Calculated properties

When SrPtP (P6<sub>3</sub>/mmc, hexagonal) is calculated with r²SCAN, the volume is 22 Å³ per atom. When Co<sub>2</sub>Al<sub>2</sub>Si (P-3m1, trigonal) (-2% [0001] uniaxial strain) is calculated with HISS, the volume is 12 Å³ per atom. We ran r2SCAN+D4 on Ba<sub>4</sub>SeTe<sub>3</sub> (Pmmm, orthorhombic) (-2.4% (001) biaxial strain) and found that its volume is 41 Å³ per atom. When BaSrNF (R3m, rhombohedral) is calculated with PET-MAD-S 1.6 (machine-learned potential), the volume is 21 Å³ per atom. When Cs<sub>2</sub>PbBrI<sub>3</sub> (Immm, orthorhombic) is calculated with r2SCAN+SOC, the volume is 52 Å³ per atom. We ran PET-OMat-S (machine-learned potential) on Ir<sub>2</sub>NiAu<sub>2</sub> (R-3m, rhombohedral) and found that its volume is 15 Å³ per atom. We ran PET-OMat-S (machine-learned potential) on HgMg<sub>3</sub>SeTe<sub>3</sub> (P3m1, trigonal) and found that its volume is 33 Å³ per atom. When LaTi<sub>2</sub>Pd<sub>2</sub> (Fmmm, orthorhombic) is calculated with HSE06, the volume is 21 Å³ per atom. When AgAu<sub>2</sub>Cu<sub>9</sub> (P-3m1, trigonal) is calculated with MACE-MPA-0 (machine-learned potential), the volume is 14 Å³ per atom. When Bi<sub>2</sub>Se<sub>2</sub>ICl (Cm, monoclinic) is calculated with r2SCAN+D3(BJ)-ATM, the volume is 33 Å³ per atom. We ran PET-OMat-S (machine-learned potential) on RbNiSe<sub>2</sub> (I-4m2, tetragonal) and found that its volume is 26 Å³ per atom. When PbLaAgSeTe<sub>2</sub> (Cmcm, orthorhombic) is calculated with LDA, the volume is 28 Å³ per atom. When AuAg3In2 (Amm2) is calculated with r²SCAN, the volume is 19 Å³ per atom. When ReSTe (F-43m, cubic) is calculated with HSE06, the volume is 21 Å³ per atom. In the lab, ReSTe (F-43m) shows a volume of 21.19 Å³/atom (diffraction). When Hf<sub>2</sub>SSe<sub>3</sub> (Pm, monoclinic) is calculated with r2SCAN+D3(BJ), the volume is 25 Å³ per atom. We ran HISS on CuAgSn<sub>8</sub> (C222, orthorhombic) and found that its volume is 25 Å³ per atom. When AlTe (Fm-3m) (+0.75% uniaxial strain along [001]) is calculated with SCAN, the volume is 25 Å³ per atom. We ran HSE06 on Y<sub>6</sub>BiO<sub>12</sub> (R-3, rhombohedral) (-4.5% (11-20) biaxial strain) and found that its volume is 13 Å³ per atom. We ran optPBE-vdW on CaAgSCl (R3m) and found that its volume is 25 Å³ per atom. When Sr<sub>2</sub>MgCu (Cmmm, orthorhombic) is calculated with PET-MAD-S 1.6 (machine-learned potential), the volume is 31 Å³ per atom. We ran PET-OMat-S (machine-learned potential) on Cu<sub>2</sub>CoCrO<sub>4</sub> (C2/m, monoclinic) (+1.2% (001) biaxial strain) and found that its volume is 11 Å³ per atom. When YNiB2 (Amm2) (+2.25% uniaxial strain along [100]) is calculated with HSE06, the volume is 14 Å³ per atom. We ran LDA on Zn<sub>2</sub>In (Pmmn, orthorhombic) and found that its volume is 18 Å³ per atom. We ran r²SCAN on ZrNi6Al (P4/mmm) (-3% biaxial strain in the (110) plane) and found that its volume is 11 Å³ per atom. When Ag2ZnSiS2Se2 (Fmm2) is calculated with HSE06, the volume is 23 Å³ per atom. When Bi<sub>4</sub>S<sub>5</sub>Te (C2/m, monoclinic) is calculated with r²SCAN, the volume is 32 Å³ per atom. We ran rigid-ion Morse (force field) on Ruddlesden–Popper Sr<sub>4</sub>Ti<sub>3</sub>O<sub>10</sub> (+1% (001) biaxial strain) and found that its volume is 13 Å³ per atom. When γ-TaNO (-3% [001] uniaxial strain) is calculated with PET-MAD-S 1.6+D3(BJ) (machine-learned potential), the volume is 13 Å³ per atom. In the lab, unstrained TaNO (C2/m) shows a volume of 13.51 Å³/atom (diffraction). When Hf<sub>3</sub>WO<sub>8</sub> (Immm, orthorhombic) is calculated with SevenNet-l3i5 (machine-learned potential), the volume is 13 Å³ per atom. We ran r²SCAN on InAlAsSb (Pmm2, orthorhombic) (at a pressure of 1 GPa) and found that its volume is 28 Å³ per atom. When Ta<sub>2</sub>Co (I4/mcm, tetragonal) (-2% (001) biaxial strain) is calculated with PET-OMAD-S (machine-learned potential), the volume is 15 Å³ per atom. Measurements on unstrained Ta2Co (I4/mcm) find a volume of 15.49 Å³/atom (diffraction). When Cs<sub>2</sub>SrCd<sub>2</sub>S<sub>4</sub> (C2/m, monoclinic) is calculated with r²SCAN, the volume is 31 Å³ per atom.